DFT results

CuTi2Ge (P4/mmm) by DFT-HSE06 (remark: without LO-TO splitting) → highest phonon wavenumber at q = 0 (without LO–TO splitting) 334 1/cm
Ta3NbCo4Ge4 (P-43m), -0.5% uniaxial strain along [110] by DFT-r2SCAN (remark: without LO-TO splitting) → highest phonon wavenumber at q = 0 (without LO–TO splitting) 321 1/cm
MoNb (Fd-3m) by DFT-HSE06 (remark: without LO-TO splitting) → highest phonon wavenumber at q = 0 (without LO–TO splitting) 266 1/cm
RhFe2 (Fd-3m) by DFT-r2SCAN (remark: doubtful; without LO-TO splitting) → highest phonon wavenumber at q = 0 (without LO–TO splitting) 477 1/cm
Pb2Ag2ScCa (P-3m1) by DFT-HSE06 (remark: without LO-TO splitting) → highest phonon wavenumber at q = 0 (without LO–TO splitting) 201 1/cm
HfTa2Si3C6 (P3m1) by DFT-r2SCAN (remark: without LO-TO splitting) → highest phonon wavenumber at q = 0 (without LO–TO splitting) 779 1/cm
CsCl-type CoSi (Pm-3m), +6.75% shear strain between [001] and [110] by DFT-r2SCAN (remark: without LO-TO splitting) → highest phonon wavenumber at q = 0 (without LO–TO splitting) 363 1/cm [measured: unstrained CoSi (B20 cubic, P213): highest zone-centre phonon 423.4 cm⁻¹ (single crystal, 40 K, inelastic neutron scattering)]
Na2CdGeS4 (I-4) by DFT-HSE06 (remark: without LO-TO splitting) → highest phonon wavenumber at q = 0 (without LO–TO splitting) 391 1/cm
PbSnGe2 (P3m1) by DFT-r2SCAN (remark: without LO-TO splitting) → highest phonon wavenumber at q = 0 (without LO–TO splitting) 221 1/cm
PdNi2Al (P4/mmm), at 2.5 GPa by EAM (force field) (remark: without LO-TO splitting) → highest phonon wavenumber at q = 0 (without LO–TO splitting) 312 1/cm
ordered In0.5Ga0.5Al2PBi2 (Cm) by PET-OMat-S (machine-learned potential) (remark: without LO-TO splitting) → highest phonon wavenumber at q = 0 (without LO–TO splitting) 405 1/cm
SnNi8 (I4/mmm), +3% biaxial (001) strain at constant perpendicular cell length by SevenNet-l3i5 (machine-learned potential) (remark: without LO-TO splitting) → highest phonon wavenumber at q = 0 (without LO–TO splitting) 224 1/cm
YLuBiO2 (I4mm) by DFT-HSE06 (remark: without LO-TO splitting) → highest phonon wavenumber at q = 0 (without LO–TO splitting) 553 1/cm
GaCuBr4 (I-4) by DFT-r2SCAN (remark: without LO-TO splitting) → highest phonon wavenumber at q = 0 (without LO–TO splitting) 260 1/cm
Ga2CuPd (Fm-3m) by DFT-PBEsol (remark: without LO-TO splitting) → highest phonon wavenumber at q = 0 (without LO–TO splitting) 164 1/cm
tetragonal molybdenum digermanide, uniaxial strain ∥ [001]: -1.6% by DFT-PBEsol (remark: without LO-TO splitting) → highest phonon wavenumber at q = 0 (without LO–TO splitting) 279 1/cm
FeCeGe3 (I4mm), pressure: 7.5 GPa by PET-OMat-S (machine-learned potential) (remark: without LO-TO splitting) → highest phonon wavenumber at q = 0 (without LO–TO splitting) 346 1/cm
W2MoGeC4 (P3m1), -0.5% biaxial strain in the (11-20) plane by DFT-PBEsol (remark: without LO-TO splitting) → highest phonon wavenumber at q = 0 (without LO–TO splitting) 740 1/cm
monoclinic disilver carbonate, under biaxial strain of +0.75% in the (010) plane by DFT-PBEsol (remark: without LO-TO splitting) → highest phonon wavenumber at q = 0 (without LO–TO splitting) 1496 1/cm
HfMoGe (Pnma), +1% biaxial strain in the (010) plane, other dimensions held by DFT-r2SCAN (remark: without LO-TO splitting) → highest phonon wavenumber at q = 0 (without LO–TO splitting) 298 1/cm
TiMo2Te6 (R-3) by rVV10 (remark: without LO-TO splitting) → highest phonon wavenumber at q = 0 (without LO–TO splitting) 276 1/cm
Zn3Al (C2/m), +1% biaxial strain in the (010) plane by DFT-PBEsol (remark: without LO-TO splitting) → highest phonon wavenumber at q = 0 (without LO–TO splitting) 272 1/cm
3R-tungsten(IV) sulfide, pressure: 2 GPa by rev-vdW-DF2 (remark: without LO-TO splitting) → highest phonon wavenumber at q = 0 (without LO–TO splitting) 429 1/cm [measured: WS2 (P63/mmc) at ambient pressure: highest zone-centre phonon 438.3 cm⁻¹ (powder, 300 K, infrared reflectance)]
Ba3Zn2As4 (C2/m), on the lattice of Ba3Zn2P4 by DFT-PBEsol (remark: without LO-TO splitting) → highest phonon wavenumber at q = 0 (without LO–TO splitting) 265 1/cm